B3Mn5 [No. 140] was studied in DFT-r2SCAN, where its a-axis lattice constant equals 5.373 Å, its cell parameter along the c axis equals 10.10 Å, its crystallographic density Dx equals 6.992 g/cm³ and its mean NN distance equals 2.079 Å.
Within HSE06+D3, C3H5ClN2O [No. 14] is found to have an a-axis lattice constant of 4.236 Å, a lattice parameter b of 10.89 Å, a cell parameter along the c axis of 11.55 Å, a crystallographic density Dx of 1.581 g/cm³, a mean NN distance of 1.148 Å and a β (conventional cell) of 108.0 deg. As measured, it has a = 4.269, b = 10.754 Å (single crystal, 173 K, single-crystal X-ray diffraction, on the paper's own axes).
Within DFT-r2SCAN, Fe5Si [No. 12] (ferromagnetic) is found to have an a-axis lattice constant of 8.654 Å, a lattice parameter b of 2.938 Å, a cell parameter along the c axis of 5.732 Å, a crystallographic density Dx of 7.384 g/cm³, a mean NN distance of 2.440 Å and a β (conventional cell) of 108.5 deg.
CrMoN4Ta2 [No. 187] was studied in DFT-r2SCAN, where its a-axis lattice constant equals 2.843 Å, its cell parameter along the c axis equals 11.30 Å, its crystallographic density Dx equals 11.87 g/cm³ and its mean NN distance equals 2.133 Å.
InMn3Pd4 [No. 139] (P = 2 GPa) was studied in DFT-PBEsol (remark: not the ground state), where its a-axis lattice constant equals 4.090 Å, its cell parameter along the c axis equals 14.15 Å, its crystallographic density Dx equals 9.895 g/cm³, its mean NN distance equals 2.677 Å, its shortest bond length from In to its first coordination sphere equals 2.749 Å and its d_max from In to its first coordination shell equals 2.892 Å.
MgMnSe2 [No. 115] was studied in DFT-PBEsol, where its a-axis lattice constant equals 4.166 Å, its cell parameter along the c axis equals 5.828 Å, its crystallographic density Dx equals 3.895 g/cm³, its mean NN distance equals 2.528 Å, its shortest bond length from Mn to its first coordination sphere equals 2.515 Å and its d_max from Mn to its first coordination shell equals 2.515 Å.
BiLa2O4Te2Y [No. 38] was studied in DFT-r2SCAN, where its a-axis lattice constant equals 5.725 Å, its lattice parameter b equals 5.726 Å, its cell parameter along the c axis equals 12.85 Å, its crystallographic density Dx equals 7.056 g/cm³, its mean NN distance equals 2.541 Å and its shortest bond length from O to its first coordination sphere equals 2.263 Å.
Within DFT-PBEsol, Fe5Sn [No. 164] is found to have an a-axis lattice constant of 4.086 Å, a cell parameter along the c axis of 5.149 Å, a crystallographic density Dx of 8.877 g/cm³, a mean NN distance of 2.423 Å, a shortest bond length from Fe to its first coordination sphere of 2.364 Å and a d_max from Fe to its first coordination shell of 2.918 Å.
Within r2SCAN+D3(BJ), C10H6As4O4 [No. 69] (+1.2% equibiaxial strain in (001)) is found to have an a-axis lattice constant of 6.564 Å, a lattice parameter b of 12.02 Å, a cell parameter along the c axis of 18.17 Å, a crystallographic density Dx of 2.270 g/cm³, a mean NN distance of 1.272 Å and a shortest bond length from H to its first coordination sphere of 0.974 Å.
RhSn5U [No. 123] was studied in DFT-PBEsol, where its a-axis lattice constant equals 4.563 Å, its cell parameter along the c axis equals 7.634 Å, its crystallographic density Dx equals 9.764 g/cm³ and its mean NN distance equals 2.885 Å.
Within DFT-r2SCAN, Cu4PtRh3 [No. 10] (P = 12 GPa) is found to have an a-axis lattice constant of 5.259 Å, a lattice parameter b of 2.644 Å, a cell parameter along the c axis of 7.112 Å, a crystallographic density Dx of 12.73 g/cm³, a mean NN distance of 2.534 Å and a shortest bond length from Cu to its first coordination sphere of 2.498 Å.
Within r2SCAN+rVV10, PbGe2Cl6 [C2/m] is found to have an a-axis lattice constant of 12.96 Å, a lattice parameter b of 7.757 Å, a cell parameter along the c axis of 5.890 Å, a crystallographic density Dx of 3.349 g/cm³, a mean NN distance of 2.402 Å and a β (conventional cell) of 108.9 deg.
Within DFT-r2SCAN, GeSe5Sn4 [No. 79] is found to have an a-axis lattice constant of 9.417 Å, a cell parameter along the c axis of 6.033 Å, a crystallographic density Dx of 5.850 g/cm³ and a mean NN distance of 2.779 Å.
AsBr2Pb4Sb [No. 119] was studied in DFT-r2SCAN, where its a-axis lattice constant equals 6.334 Å, its cell parameter along the c axis equals 13.12 Å, its crystallographic density Dx equals 7.478 g/cm³, its mean NN distance equals 2.993 Å, its shortest bond length from As to its first coordination sphere equals 2.828 Å and its d_max from As to its first coordination shell equals 3.177 Å.
Within DFT-r2SCAN, TaV3Ir2Co4 [Amm2] is found to have an a-axis lattice constant of 2.848 Å, a lattice parameter b of 9.326 Å, a cell parameter along the c axis of 9.438 Å, a crystallographic density Dx of 12.64 g/cm³ and a mean NN distance of 2.374 Å.
CaBiF6 [R-3] was studied in DFT-PBEsol, where its a-axis lattice constant equals 5.923 Å, its cell parameter along the c axis equals 15.20 Å, its crystallographic density Dx equals 3.916 g/cm³ and its mean NN distance equals 2.147 Å.
O4SiSn [No. 216] was studied in DFT-HSE06, where its a-axis lattice constant equals 8.094 Å, its crystallographic density Dx equals 2.640 g/cm³ and its mean NN distance equals 1.656 Å.
BiCu2InSe4 [No. 121] was studied in DFT-HSE06, where its a-axis lattice constant equals 6.042 Å, its cell parameter along the c axis equals 11.65 Å, its crystallographic density Dx equals 5.987 g/cm³ and its mean NN distance equals 2.533 Å.
Within DFT-r2SCAN, CoPtSi [No. 129] (uniaxially strained by -0.75% along [001]) is found to have an a-axis lattice constant of 3.586 Å, a cell parameter along the c axis of 5.861 Å, a crystallographic density Dx of 12.43 g/cm³, a mean NN distance of 2.291 Å, a shortest bond length from Si to its first coordination sphere of 2.256 Å and a d_max from Si to its first coordination shell of 2.648 Å.
AgAlGeS4 [No. 5] was studied in DFT-HSE06, where its a-axis lattice constant equals 8.078 Å, its lattice parameter b equals 9.907 Å, its cell parameter along the c axis equals 12.66 Å, its crystallographic density Dx equals 3.482 g/cm³, its mean NN distance equals 2.255 Å and its β (conventional cell) equals 108.5 deg.
Within DFT-r2SCAN, Au2CuSn4 [No. 166] is found to have an a-axis lattice constant of 4.468 Å, a cell parameter along the c axis of 27.57 Å, a crystallographic density Dx of 9.743 g/cm³ and a mean NN distance of 2.713 Å.
Within DFT-r2SCAN, LuFeSi [P4/nmm] is found to have an a-axis lattice constant of 3.992 Å, a cell parameter along the c axis of 6.206 Å, a crystallographic density Dx of 8.693 g/cm³ and a mean NN distance of 2.467 Å.
BiIrSe [No. 198] (uniaxially strained by -1.6% along [111]) was studied in DFT-HSE06, where its a-axis lattice constant equals 6.293 Å, its crystallographic density Dx equals 12.80 g/cm³, its mean NN distance equals 2.582 Å, its shortest bond length from Se to its first coordination sphere equals 2.526 Å, its d_max from Se to its first coordination shell equals 2.724 Å and its mean ε_trans equals 0.459 %. Experiment gives unstrained BiIrSe (pyrite type, P213) a = 6.29 Å (298 K, ordered) and a density of 12.82 g/cm³ (298 K, ordered, X-ray density).
Within HSE06+D3, GaIn2SSe2 [No. 156] (P = 0.5 GPa) is found to have an a-axis lattice constant of 3.869 Å, a cell parameter along the c axis of 24.67 Å, a crystallographic density Dx of 5.080 g/cm³, a mean NN distance of 2.535 Å, a shortest bond length from S to its first coordination sphere of 2.511 Å and a d_max from S to its first coordination shell of 2.512 Å.